Simulation summary

B3LYP predicts that Sr2TeSe5 in Cmm2 has a median energy of the optical transitions of 5.034 eV.
BEEF-vdW gives the CoRhLa₆(112̄0) surface in R3̄ (10.1 Å thick film) a work function of 2.72 eV.
In experiments on MnF2 (rutile, P42/mnm), the ordered moment is 5 μB (for Mn). r2SCAN+rVV10 predicts that cotunnite-type MnF₂ (remark: not the ground state) has a largest spin moment on one atom of 4.479 μB.
HSE06 gives the CrCdTlCl₆(112̄0) surface in P312 (13.0 Å thick film) a surface energy of 0.20 J/m².
PBEsol predicts that RhMnSi in Pnma has a lattice constant a of 5.850 Å, a lattice constant b of 3.775 Å and a lattice constant c of 7.177 Å.
PBEsol gives Ti₆SnGePt in P6̄ a density of states within about 0.4 eV of the Fermi level of 1.018 states/eV per atom and an energy of mixing from Ti6Ge2Pt and Ti6Sn2Pt in the P-62m structure of -5.292 meV/atom.
PBEsol gives the In₆Pd₄Sr(100) surface in I4̄2m (10.5 Å thick film) a work function of 4.21 eV.
HSE06 predicts that Al₂MgSrSi₂ in P3̄m1 has a calculated band gap of 0.00 eV.
HSEsol predicts that the Sc₄GeO₈(100) surface in C2/m (5.0 Å thick film) (remark: doubtful: it includes the strain energy of another functional's geometry) has a surface energy of 1.15 J/m².
r2SCAN+rVV10 predicts that CuFe₂Hf₂ in C2/c has a volume of 14.9 Å³ per atom.
In the lab, AgGa0.5In0.5Te2 (alloy, I-42d) shows a band gap of 1.14 eV (film, optical absorption). HISS predicts that GaInAg₂Te₄ in I4̄2m has a calculated smallest direct gap of 0.901 eV.
HSE06 gives a two-dimensional (2D) nanosheet of Zr₆S₃Se₈Cl (intermediate defect pair) (remark: doubtful) a work function of 5.01 eV.
PBEsol predicts that Cu substituting for Au in BaAgAuS2 in C2/m (1 in 6) has a substitution energy of -0.15 eV.
PBEsol gives PdEuKO₃ in C2/m a lattice constant a of 13.00 Å, a lattice constant b of 3.901 Å, a lattice constant c of 7.313 Å, a density of 6.392 g/cm³, a mean distance to the nearest neighbour of 2.143 Å and a β of the conventional cell of 104.5 °.
r2SCAN gives Ir substituting for Fe (6-fold site) in Fe3O4 in I41/amd (1 in 12) a lattice constant a of 5.981 Å, a lattice constant c of 8.475 Å, a mean distance from the doped site to its 6 nearest neighbours of 2.053 Å and a change in volume per atom of 0.478 %.
r2SCAN gives a neutral zirconium vacancy (14-fold site) in PtZr₃N in Cmcm (supercell size: 30 atoms) (remark: doubtful: a label or description may not fit the structure that was computed) a mean outward shift of the defect site's first shell of neighbours of 0.149 Å.
LDA+U+SOC gives a selenium-on-fluorine substitution in a sheet of UO₂F₂ (1/14 substitution) (remark: doubtful: the result may have an error that comes from the set-up or the analysis) an electron affinity of 7.76 eV.
r2SCAN gives a neutral magnesium vacancy (site 3 of 3) in Zn₃CdMg₃O₇ in Cm (supercell size: 28 atoms) a net spin moment of the cell of 2 μB and a largest spin moment on one atom of 0.464 μB.
r2SCAN predicts that a zinc-on-cobalt substitution in In₃Co₂ in P3̄m1 (1/12 substitution) (remark: doubtful: the cells may differ in a second way, such as a distortion that only some of them made, so their differences needn't come from the stated change) has a density of states within about 0.4 eV of the Fermi level of 0.474 states/eV per atom, a spin polarisation near the Fermi level of -42.82 %, a net spin moment of the cell of 11.52 μB and a largest spin moment on one atom of 1.667 μB.
r2SCAN gives the Al₆Cu₂AgNi(010) surface in Cm (6.2 Å thick film) a mean distance to the nearest neighbour of 2.452 Å, a distance between the film's outermost nuclei of 4.350 Å and a shortest distance between two atoms of 2.346 Å.
PET-OMat-S+D3(BJ) (machine-learned potential) predicts that a neutral Al vacancy (site 2 of 2) in In3AlNP3 in R3m (48-atom cell, from the pure elements) has a formation energy of 2.73 eV.
HSE06 gives CdK₂Cs₂P₂ in R3̄m a lattice constant a of 5.858 Å and a lattice constant c of 29.29 Å.
PET-MAD-S 1.6 (machine-learned potential) gives a neutral vanadium vacancy (site 2 of 2) in MoV₂TiN₄ in P3m1 (supercell size: 32 atoms, reference: pure elements) a formation energy of 2.48 eV.
PBEsol gives the (100) surface of Pb3SeTe2 in Pmmn (8.9 Å film) a surface energy of 0.33 J/m².